Computed values

With DFT (PBEsol), we obtain for ScSiO [R-3m, No. 166] (remark: without LO-TO splitting) a highest optical phonon frequency at Γ of 479 cm^-1.
With SG4, we obtain for IrCa8 [Fm-3m, No. 225] (remark: without LO-TO splitting) a highest optical phonon frequency at Γ of 226 cm^-1.
With N12, we obtain for AgMoZr2 [P4/mmm, No. 123] (remark: without LO-TO splitting) a highest optical phonon frequency at Γ of 220 cm^-1.
With SevenNet-0 (machine-learned potential), we obtain for InAuSc [P-62m, No. 189] (remark: without LO-TO splitting) a highest optical phonon frequency at Γ of 146 cm^-1.
Calculations on Cd4Mg4Se7Te [Pmm2] with PET-OMat-S (machine-learned potential) (remark: without LO-TO splitting) yield a highest optical phonon frequency at Γ of 299 cm^-1.
Calculations on SiGe3 [P-4m2, No. 115] with DFT (r2SCAN) (remark: without LO-TO splitting) yield a highest optical phonon frequency at Γ of 403 cm^-1.
Calculations on AlPt2Ti [P4/mmm, No. 123] ((001) in-plane biaxial strain of -1%) with DFT (PBEsol) (remark: without LO-TO splitting) yield a highest optical phonon frequency at Γ of 352 cm^-1.
Calculations on Lu2O2Cl5 [Cmmm, No. 65] with MACE-MPA-0 (machine-learned potential) (remark: without LO-TO splitting) yield a highest optical phonon frequency at Γ of 443 cm^-1.
With PET-OMAD-S (machine-learned potential), we obtain for BiGa2Cu6Sb [P-6m2, No. 187] (remark: without LO-TO splitting) a highest optical phonon frequency at Γ of 230 cm^-1.
Calculations on TiSiO4 [Cmmm, No. 65] with DFT (PBEsol) (remark: without LO-TO splitting) yield a highest optical phonon frequency at Γ of 849 cm^-1.
Calculations on ZnCdSnSe3 [Imm2, No. 44] with PET-OMAD-S (machine-learned potential) (remark: without LO-TO splitting) yield a highest optical phonon frequency at Γ of 196 cm^-1.
Calculations on Al2Ni3PdTa2 [P3m1, No. 156] with PET-OMat-S (machine-learned potential) (remark: without LO-TO splitting) yield a highest optical phonon frequency at Γ of 369 cm^-1.
Experiment gives CS2 (Cmce) at ambient pressure a highest zone-centre phonon of 1530 cm⁻¹ (ATR infrared). With HSE06+D3, we obtain for CS2 [P42/mnm] (at 0.5 GPa) (remark: without LO-TO splitting) a highest optical phonon frequency at Γ of 1550 cm^-1.
Calculations on ZnCaSrP2 [Cmc2_1, No. 36] with PET-OMat-S+D3(BJ) (machine-learned potential) (remark: without LO-TO splitting) yield a highest optical phonon frequency at Γ of 301 cm^-1.
Calculations on Cu9NiPt2 [Cmmm, No. 65] with EAM (force field) (remark: without LO-TO splitting) yield a highest optical phonon frequency at Γ of 284 cm^-1.
Calculations on In4N2AsSb [P3m1, No. 156] with MACE-MPA-0 (machine-learned potential) (remark: without LO-TO splitting) yield a highest optical phonon frequency at Γ of 481 cm^-1.